Simulation summary

IrBa$_{2}$O$_{6}$ in No. 225 by MACE-MPA-0 (machine-learned potential) => cell volume per atom 16.2 A^3/atom
Sn$_{2}$GeSe$_{6}$ in No. 164 by rev-vdW-DF2 => cell volume per atom 25.0 A^3/atom
ordered SnCd$_{0.5}$Zn$_{0.5}$Se$_{2}$ in No. 121 by DFT (LDA) => cell volume per atom 30.3 A^3/atom
GaRh$_{6}$Hf in No. 123 by DFT-r2SCAN => cell volume per atom 14.4 A^3/atom
Ti$_{4}$O$_{5}$ in No. 87, under biaxial strain of -1% in the (100) plane by DFT-PBEsol => cell volume per atom 9.7 A^3/atom
Al$_{3}$PtTiTa in No. 187 by DFT-PBEsol => cell volume per atom 15.3 A^3/atom
ordered Cd$_{2}$Ge$_{0.5}$Si$_{0.5}$O$_{4}$ in No. 10 by PET-MAD-S 1.6 (machine-learned potential) => cell volume per atom 11.1 A^3/atom
VSi$_{2}$ in No. 225 by DFT (LDA) (remark: doubtful) => cell volume per atom 14.9 A^3/atom; vs experiment: VSi2 (P6422): volume 12.82 Å³/atom (diffraction)
rock salt HgTe in No. 225, 3 GPa by DFT-r2SCAN => cell volume per atom 27.0 A^3/atom; vs experiment: HgTe (F-43m) at ambient pressure: volume 33.85 Å³/atom (diffraction)
triclinic tetrathiafulvalene (C$_{6}$H$_{4}$S$_{4}$) by CHGNet 0.3.0+D3(BJ) (machine-learned potential) => cell volume per atom 14.5 A^3/atom; vs experiment: volume 14.46 Å³/atom (100 K, diffraction)
ZnPd$_{2}$Rh$_{5}$ in No. 139 by DFT-PBEsol => cell volume per atom 13.7 A^3/atom
AgF$_{2}$ in No. 71, under biaxial strain of +4.5% in the (010) plane by rev-vdW-DF2 => cell volume per atom 14.6 A^3/atom; vs experiment: unstrained AgF2 (Pbca): volume 13.59 Å³/atom (diffraction)